Calculated properties

HSEsol run on Sn2S3Se [Fmm2, no. 42], at 12 GPa finished: theoretical band gap = 0.00 eV
HSE06 run on Nb3CrAl2C2 [P3m1, no. 156] finished: theoretical band gap = 0.00 eV
HSEsol+SOC run on W2Ru5Cu [Amm2, no. 38] finished: theoretical band gap = 0.00 eV
vdW-DF3-opt2 run on NaAu3ZrTe4 [P-42m] finished: theoretical band gap = 0.48 eV
HSE06 run on Hf2TaWNi2Si6 [Cm, no. 8] finished: theoretical band gap = 0.00 eV
GW (G₀W₀@r2SCAN) run on MnAl2TiO6 [R3, no. 146] (remark: not the ground state) finished: theoretical band gap = 3.42 eV
DD-RSH-CAM run on Y2ZnSnO6 [C2/m, no. 12], at 2.5 GPa finished: theoretical band gap = 5.63 eV
HSE06+D3 run on C7H8O2Te [P-1, no. 2], +0.75% uniaxial strain along [010] finished: theoretical band gap = 3.01 eV
PBEsol+DMFT run on ZrMoWN3 [Imm2] finished: theoretical band gap = 0.00 eV
HSE06 run on Y3SiN [Pm-3m], on the lattice of Y3GeN finished: theoretical band gap = 0.00 eV
HSE06 run on LaAuSeSO8 [P3m1] finished: theoretical band gap = 3.26 eV
HSE06 run on AsTe [Fm-3m], +1% uniaxial strain along [001], other dimensions held finished: theoretical band gap = 0.00 eV
HSE06 run on Fe2Ga2O5 [P-3m1], spins ferromagnetic finished: theoretical band gap = 0.00 eV
HSE06 run on LaCdIn5 [P4/mmm, no. 123] finished: theoretical band gap = 0.00 eV
PBEsol run on Bi-IV [Cmce], -3% uniaxial strain along [010] finished: theoretical band gap = 0.00 eV; vs measured: Bi (phase not stated): band gap = 0.8 eV (monolayer, planar honeycomb bonded to SiC(0001), topologically nontrivial gap)
HSE06 run on cadmium metatantalate [C2/m, no. 12] finished: theoretical band gap = 5.42 eV
BLYP run on corundum-type indium(III) oxide [R-3c, no. 167], +2.25% shear strain between [1-100] and [11-20] finished: theoretical band gap = 0.50 eV; vs measured: unstrained In2O3 (rhombohedral (corundum-type), from the matched diffraction card and hexagonal indexing, R-3c): optical gap = 3.08 eV (powder, UV-visible absorption)
rVV10 run on C7H3ClN2O2 [P-1], +1.5% biaxial strain in the (001) plane finished: theoretical band gap = 2.44 eV
HSE06 run on Lu3Sc3P2As3Sb [Cm, no. 8] finished: theoretical band gap = 0.00 eV
PBEsol run on BaNb5O8 [P4/m], +1.5% biaxial strain in the (001) plane finished: theoretical band gap = 0.00 eV
HSE06 run on SrIr2O6 [P-31m, no. 162], +2.25% uniaxial strain along [0001], other dimensions held finished: theoretical band gap = 0.00 eV
HSE06 run on PtTi [P213], on the lattice of PtAl finished: theoretical band gap = 0.00 eV
HSE06 run on ZrPtSi [P63mc] finished: theoretical band gap = 0.00 eV
HSE06+D3(BJ) run on VSn2S6 [R-3, no. 148] (remark: doubtful: a missing or small moment may come from starting with too little spin, or none) finished: theoretical band gap = 0.00 eV